Formula, Symmetry, Case, observed, Method, Remark, Result
cubic Li2S, -, -, "highest zone-centre phonon = 373 cm⁻¹ (powder, Raman spectroscopy)", PBE+D3, without LO-TO splitting, top optical phonon 396 cm⁻¹
defect chalcopyrite In2ZnTe4, -, "+1.6% biaxial strain in the (001) plane, other dimensions held", "unstrained In2ZnTe4 (I-4): band gap = 1.4 eV (indirect, photoconductivity)", HSE06@PBE, -, computed band gap 1.4 eV
ordered Ge0.75Si0.25, #187, -, -, PET-OMat-S (machine-learned potential), -, lowest optical phonon at the zone centre (negative if imaginary) 51.69 cm⁻¹
ordered HgS0.25Te0.75, #25, -, -, PBEsol, -, volume 32 Å³ per atom
Ca2OsH6, Fm-3m, +2% biaxial strain in the (110) plane, -, PBEsol, without LO-TO splitting, top optical phonon 1925 cm⁻¹
TaWN2, #164, -, -, PBEsol, -, density of states within about 0.2 eV of the Fermi level 0.405 states/eV per atom; mean Fermi velocity 6.040 10⁵ m/s
ordered AlAs0.75Sb0.25, #8, "+1% biaxial strain in the (010) plane, other dimensions held", -, HSE06@PBE, -, computed band gap 1.5 eV
Nb5Zr, #10, -, -, r²SCAN, -, density of states within about 0.2 eV of the Fermi level 1.398 states/eV per atom
Cu2SiO4, #121, -, -, PBE, -, density of states within about 0.2 eV of the Fermi level 0.447 states/eV per atom
Sn2TiZrS8, -, "free-standing 2D crystal, +0.75% biaxial strain in its plane", -, HSEsol, -, electron affinity 5.6 eV
BN, -, free-standing 2D crystal, -, r²SCAN, -, electron affinity 0.8 eV
face-centered cubic Ir, -, at 15 GPa, Ir (Fm-3m) at ambient pressure: volume = 14.15 Å³/atom (diffraction), MEAM (force field), -, volume 14 Å³ per atom
Zn3HgS3Te, #8, +1.5% uniaxial strain along [001], -, r²SCAN, -, "energy relative to the unstrained cell 0.929 meV/atom; uniaxial stress, positive in tension 0.860 GPa"
AuBr, #138, -, -, GW (G0W0@PBE), -, computed band gap 2.5 eV
NbRb3O8, #121, "-1.5% biaxial strain in the (100) plane, other dimensions held", -, r²SCAN, -, mean electron mass 2.28 electron masses
rhombohedral graphite (C), R-3m, +2% biaxial strain in the (0001) plane, "unstrained C (3R graphite, R-3m): a = 2.46 Å; unstrained C (hex, P63/mmc): density = 2.26 g/cm³", r²SCAN+rVV10, -, lattice constant a 2.506 Å; lattice constant c 10.07 Å; density 2.184 g/cm³; mean distance to the nearest neighbour 1.447 Å; shortest distance from C to its first shell of neighbours 1.447 Å; longest distance from C to its first shell of neighbours 1.447 Å
double perovskite InAgCs2Br6, -, -, -, PET-OMat-S (machine-learned potential), -, shear modulus (Hill average) 8.43 GPa; Young's modulus (Hill average) 22.46 GPa; elastic constant C11 31.53 GPa; elastic constant C12 17.64 GPa; elastic constant C44 9.59 GPa; Poisson's ratio (Hill average) 0.332
Al3CrO6, #146, at 1.5 GPa, -, SCAN, -, largest spin moment on one atom 2.834 μB
HfAl2PbO6, #121, -, -, MACE-MPA-0 (machine-learned potential), -, volume 11 Å³ per atom
GaPO4, #82, -, -, PBEsol, without LO-TO splitting, top optical phonon 1036 cm⁻¹
ordered Sn0.5Si0.5C, #156, -, -, PBEsol, -, volume 13 Å³ per atom
Ga3Fe, #136, +1.5% biaxial strain in the (001) plane, -, PBE, -, strain normal to the (001) plane -1.508 %
PbPd2Y2, #127, on the lattice of Lu2Pd2Pb, -, r²SCAN, -, density of states within about 0.2 eV of the Fermi level 0.510 states/eV per atom
α-Si3N4, P31c, -, "formation enthalpy = -828.9 kJ/mol, or -1.227 eV/atom (α)", PBE+D3(BJ), doubtful: it includes the strain energy of another functional's geometry, energy of formation -1.3 eV per atom